Computed values

Na2MgCl4 in Cmmm by WC -> E_form -1.90 eV per atom
KMgSb in P63/mmc by DFT-r2SCAN -> E_form -0.62 eV per atom
Be2Si2P3As in C2 by PET-OMAD-S (machine-learned potential) -> E_form -0.34 eV per atom
VTi₃C₂N₂ in P4/mmm by DFT-r2SCAN -> E_form -1.38 eV per atom
CuIn₄P₄Se in R3m by MACE-MPA-0 (machine-learned potential) -> E_form -0.22 eV per atom
chalcopyrite AgTlSe₂ by PET-OMAD-S (machine-learned potential) -> E_form -0.15 eV per atom
AlGaNAs in Pmc21 by PET-OMat-S (machine-learned potential) -> E_form -0.45 eV per atom
InAl₃N₃P in Amm2 by DFT-HSE06 -> E_form -0.57 eV per atom
Hf₃TaCN₃ in Immm by DFT-PBEsol -> E_form -1.53 eV per atom
Cu3SbSe4 in I-42m by PET-OMAD-S (machine-learned potential) -> E_form -0.16 eV per atom; vs expt.: formation enthalpy = -178 kJ/mol (at 298 K, by electromotive force measurements)
ZrV₃C₄ in Pm-3m by DFT-PBEsol -> E_form -0.45 eV per atom
CaCuGa₂Ge in I4mm by MACE-MPA-0 (machine-learned potential) -> E_form -0.41 eV per atom
Ta₂Mo₂Se₅Te₃ in P3m1 by revTPSS (remark: doubtful: it includes the strain energy of another functional's geometry) -> E_form -0.56 eV per atom
BeZnPb2Sb2As2 in P1 by DFT-r2SCAN -> E_form -0.04 eV per atom
AuAgZnIn in F-43m by DFT-r2SCAN -> E_form -0.07 eV per atom
In4Al2AsBi5 in P3m1 by SCAN -> E_form -0.05 eV per atom